LDA+U gives monoclinic MnO3P in C2/m a net moment of 0.00 μB per atom.

DFT-r2SCAN gives Ga3Al5As8 in P3m1 (P3m1 order with 38% unlike pairs) a theoretical band gap of 1.40 eV.

MACE-MPA-0 (machine-learned potential) predicts that orthorhombic PbGaAlTe4 (lead gallium aluminum telluride) in I222 has a lowest optical phonon at the zone centre (negative if imaginary) of -44.23 cm⁻¹.

DFT-PBE gives tetragonal MnTi2C2 (manganese titanium carbide) in P4/mbm a lattice constant a of 5.468 Å and a lattice constant c of 3.186 Å.

DFT-PBE gives ScGaN2 in C2/m (remark: doubtful: it includes the strain energy of another functional's geometry) an energy of formation of -0.92 eV per atom.

DFT-PBE predicts that ZnCdGa4O8 in F-43m has a volume of 11.5 Å³ per atom.

HSE06@PBE predicts that trigonal ordered Na0.5Li2.5P in P3m1 (+2% biaxial strain in the (0001) plane, other dimensions held) has a theoretical band gap of 1.65 eV.

Experiment gives RbC8 (Fddd) a = 4.926, b = 8.532, c = 22.471 Å (X-ray diffraction, on the paper's own axes). DFT-r2SCAN predicts that RbC8 in Fddd (+1.2% uniaxial strain along [010]) has a lattice constant a of 4.947 Å, a lattice constant b of 8.687 Å, a lattice constant c of 22.54 Å, a density of 2.490 g/cm³, a mean distance to the nearest neighbour of 1.623 Å and a shortest distance from Rb to its first shell of neighbours of 3.161 Å.